BaCu2Ge2 [I4/mmm, No. 139] was studied in r2SCAN, where its net magnetic moment μ equals 0.0 μ_B/atom.
LiInSe2 [Pna21] was studied in HSE06, where its calculated smallest valence-to-conduction band separation at the same k-point equals 2.66 eV. Experiment gives it a band gap of 2.85 eV.
Within r²SCAN+rVV10, Hg3O(BF4)F3 [P3, No. 143] is found to have a net magnetic moment μ of 0.0 μ_B/atom.
Sc3AgBe3Si2 [P-62m, No. 189] was studied in r2SCAN, where its ρ equals 3.97 g cm⁻³, its decomposition energy (negative if stable) equals 42 meV per atom, its cohesive energy per atom equals 4.44 eV atom⁻¹ and its Fermi-level density of states equals 0.19 per eV per atom.
Ba3SnN [Pnma] was studied in r²SCAN+rVV10, where its largest intraband plasma frequency equals 3.60 eV and its ωp,max/ωp,mid equals 8.1.
Within r2SCAN, CsPaF6 [R-3] is found to have a net magnetic moment μ of 0.0 μ_B/atom.
cubic CsPbCl3 [Pm-3m] was studied in r²SCAN+rVV10, where its ρ equals 4.16 g cm⁻³, its decomposition energy (negative if stable) equals 27 meV per atom and its cohesive energy per atom equals 3.37 eV atom⁻¹. Experimentally, it has a density of 4.168 g/cm³ (cubic perovskite, 323 K, X-ray density).
Within r2SCAN, SrMgHg2 [P4/mmm] is found to have a volume of 25 A^3/atom.
Within the learned potential PET-MAD, at its own relaxed structure and not DFT's, LiScAl2 [F-43m, No. 216] is found to have a volume after relaxation with a machine learning potential of 16.94 A^3/atom, a MLIP formation energy (MLIP-relaxed structures) of -0.196 eV atom⁻¹ and a ML-potential decomposition energy (negative if stable, all structures relaxed with the same potential) of 207 meV per atom.
TiTaS2 [P-6m2, No. 187] was studied in r2SCAN, where its volume equals 15 A^3/atom.
Li2Pt2B [Pbam, No. 55] was studied in phonons alone in PBEsol, at 300 K, where its electron mean free path λ (300 K) equals 16.7 nm.
Within r²SCAN+rVV10, InTaF6 [R-3, No. 148] is found to have a formation energy from the elements of -3.1 eV atom⁻¹.
Within HSE06, Tl2Sb2S [P31m, No. 157] is found to have a calculated smallest valence-to-conduction band separation at the same k-point of 0.45 eV and a calculated band gap with SOC of 0.32 eV.
Within r2SCAN, TaO3 [Pm-3m, No. 221] is found to have a largest site-resolved magnetic moment of 0.35 Bohr magnetons, a magnetisation μ0M of 0.19 T, a spin polarization ratio at the Fermi energy (absolute value) of 100 % and a FM stabilisation energy against the most favourable competing order of 25 meV per magnetic atom.
Within r²SCAN+rVV10, Li2AuBi2 [I41/amd, No. 141] is found to have a net magnetic moment μ of 0.0 μ_B/atom.
Within r²SCAN+D4, Ga2ICl7 [C2, No. 5] is found to have a formation energy from the elements of -1.1 eV atom⁻¹.
Within r2SCAN, TiFeRh2 [Fm-3m] is found to have a volume of 14 A^3/atom.
BaTi2P2O [P4/mmm, No. 123] was studied in r2SCAN, where its formation energy from the elements equals -1.8 eV atom⁻¹.
MgGeO3 [Ibca] was studied in r2SCAN, where its volume equals 10 A^3/atom. In experiments on MgGeO3 (C2/c), the volume is 10.88 Å³/atom (293 K, diffraction).
KNa2NiGe3 [Cmcm, No. 63] was studied in r²SCAN+rVV10, where its net magnetic moment μ equals 0.0 μ_B/atom.
Within r²SCAN+rVV10, KBrCl2 [Pa-3, No. 205] is found to have a ρ of 2.70 g cm⁻³, a decomposition energy (negative if stable) of -45 meV per atom and a cohesive energy per atom of 2.51 eV atom⁻¹.
Zr3Re2In [P4/mmm, No. 123] was studied in PBEsol, where its room-temperature resistivity equals 27 μΩ-cm.
LiBiSe2 [R-3m, No. 166] was studied in HSE06, where its formation energy from the elements equals -0.8 eV atom⁻¹.
Within DD-r²SCANH with spin-orbit coupling, LaTiNbO6 [Pna21, No. 33] is found to have a minimum direct energy gap less the fundamental gap with the dielectric-dependent hybrid DD-r²SCANH of 0.00 eV.